Computed values

Mo₆BaTe₈ (space group R3̄), neutral tellurium self-interstitial, pure-element reservoirs, 30-atom supercell by DFT (r2SCAN) => energy of formation 2.02 eV
ZnCaSbH (space group R3m), (112̄0)-oriented surface, slab thickness = 4.3 Å by mBEEF => electron affinity 2.80 eV
CuPt₆Co₅ (space group Cmmm) by PBEsol+DMFT => largest persistent d-electron local moment in the paramagnet 1.316 μB, instantaneous d-shell moment (maximum over sites) 1.810 μB, effective mass enhancement 2.797
Co₆MoTi (space group P4/mmm), aluminum replacing cobalt (next to 8 Co, 2 Mo and 2 Ti), 1 of 24 replaced by DFT (r2SCAN) => a 3.551 Å, length of lattice vector c 7.156 Å, average distance from the impurity site to the 12 nearest atoms 2.558 Å, volumetric strain based on volume per atom 1.186 %
MoHfN₂ (space group P6̄m2), (112̄0)-oriented surface, slab thickness = 7.3 Å by DFT (r2SCAN) => mean NN distance 2.114 Å, slab thickness d between the centres of the outermost atoms 6.043 Å, minimum nearest-neighbour distance 2.012 Å
VWGe4 (space group P4/mmm), (110) surface, 9.3 Å film by hybrid DFT (HSE06) => calculated band-gap energy 0.00 eV
In₆Y₂La (space group P6/mmm) by hybrid DFT (HSE06) => density of states N(E) averaged over approximately E_F ± 0.4 eV 0.370 states/eV per atom
SnAu₂BaS₄ (space group I222), (010)-oriented surface, slab thickness = 7.7 Å by hybrid DFT (HSE06) => mean NN distance 2.440 Å, slab thickness d between the centres of the outermost atoms 6.860 Å, minimum nearest-neighbour distance 2.315 Å
Sc₈Si₄TeSe₃ (space group R3̄m) by DFT-PBEsol => bulk elastic modulus 80 GPa
ZnHgSSe (space group P222₁), (110)-oriented surface, slab thickness = 12.2 Å by DFT (r2SCAN) => ionisation energy 5.84 eV
Sc₃LuH₄O₄Se₄ (space group Cm) by BEEF-vdW (remark: doubtful: it includes the strain energy of another functional's geometry) => enthalpy of mixing ΔH_mix from the P21/m end members LuHOSe and ScHOSe 3.768 meV atom⁻¹
antimony telluride (Sb₂Te₃) (space group C2/m) by PET-OMat-S+D3(BJ) (machine-learned potential) => G_VRH 15.33 GPa, Young's modulus E in the Hill approximation 38.05 GPa, Poisson's ratio (Hill) 0.241 [measured: Sb2Te3 (R-3m): shear modulus 18 GPa (polycrystal, 300 K, resonant ultrasound), Young's modulus 45 GPa (polycrystal, 300 K, resonant ultrasound)]
In₄NiSr (space group Cmcm), (110)-oriented surface, slab thickness = 4.3 Å by DFT (r2SCAN) => surface energy σ 0.83 J/m²
Pt₁₄MoV (space group P4/mmm), neutral platinum vacancy defect (site 4 of 5), 32-atom host supercell by HISS => density of states N(E) averaged over approximately E_F ± 0.4 eV 0.532 states/eV per atom, near-E_F spin polarization 20.74 %, total magnetic moment per cell 0.984 μB, max. atomic spin moment m_s 1.996 μB
AgBC4N4 (space group P-43m), Ir substituting for Ag, 1 in 4 by DFT (r2SCAN) => calculated largest spacing between adjacent energy levels near the Fermi level 2.840 eV, calculated E_LUMO − E_HOMO 2.840 eV
InCuPdHf (space group F4̄3m), manganese replacing palladium, 1 of 8 replaced by hybrid DFT (HSE06) (remark: doubtful) => substitution energy E_sub 2.34 eV
AuNa₂RbO₂ (space group Pnnm), (100)-oriented surface, slab thickness = 11.2 Å by hybrid DFT (HSE06) => calculated band-gap energy 2.32 eV
RhCaSb₂ (space group P4/nmm), (101)-oriented surface, slab thickness = 7.9 Å by DFT (r2SCAN) => work function φ 4.31 eV
Pb₃Ba (space group R3̄m), (0001)-oriented surface, slab thickness = 22.9 Å by DFT-PBEsol => density of states N(E) averaged over approximately E_F ± 0.2 eV 0.514 states/eV per atom
Ni₂YMgSi₂ (space group P3̄m1) by MACE-MPA-0 (machine-learned potential) => elastic stiffness constant C44 52.59 GPa, Poisson's ratio (Hill) 0.248, longitudinal acoustic velocity (polycrystalline average) 6.120 km s⁻¹, polycrystalline shear wave velocity 3.544 km s⁻¹, Debye temperature from elastic constants 466.3 K
Zn₃HgSSe₃ (space group Cm) by r2SCAN+SOC => electron effective mass 0.10 m0
Fe₂PVO₇, slab cut parallel to the (010) plane, film thickness ca. 8 Å, Miller–Bravais indices {11-20} in the hexagonal parent, S substitution at the outermost O positions by DFT-PBEsol => electron affinity 5.41 eV
La₃Sb (space group Pm3̄m), germanium replacing antimony, 1 of 8 replaced by hybrid DFT (HSE06) => density of states N(E) averaged over approximately E_F ± 0.4 eV 0.961 states/eV per atom
Ag₅SrSe₄ (space group Immm), (100)-oriented surface, slab thickness = 6.3 Å by DFT (r2SCAN) => density of states N(E) averaged over approximately E_F ± 0.2 eV 0.227 states/eV per atom
LaScNi2Si2 (space group P-3m1) by PET-OMat-S (machine-learned potential) => average volume per atom 17.6 Å3/atom
GaZnAgS₃ (space group Cm), (010)-oriented surface, slab thickness = 3.8 Å by HISS => calculated band-gap energy 3.81 eV
Zn₅Sc₄Ca (space group P4/mmm) by PET-OMat-S (machine-learned potential) (remark: without LO-TO splitting) => top zone-centre optical mode 206 1/cm
Cs2TcBr4I2 (space group I4/mmm), (100) surface, 11.7 Å film by HISS => density of states N(E) averaged over approximately E_F ± 0.2 eV 0.504 states/eV per atom
HfPo (space group P6₃/mmc), (112̄0)-oriented surface, slab thickness = 7.4 Å by DFT-PBEsol => work function φ 3.68 eV
ZnCuBa₂ (space group P6₃/mmc), (101̄1)-oriented surface, slab thickness = 11.2 Å by BEEF-vdW (remark: doubtful: it includes the strain energy of another functional's geometry) => surface energy σ 0.55 J/m²
Sn₃Sb₄ (space group P4̄3m), neutral antimony vacancy defect, 28-atom host supercell by DFT-PBEsol => mean radial shift ⟨Δr⟩ of the defect's first neighbours (negative if inward) -0.520 Å, maximum host-atom displacement Δr_max 0.545 Å
SnHfGe₂O₈ (space group Cmmm), (010)-oriented surface, slab thickness = 9.9 Å by DFT (r2SCAN) => surface energy σ 1.43 J/m²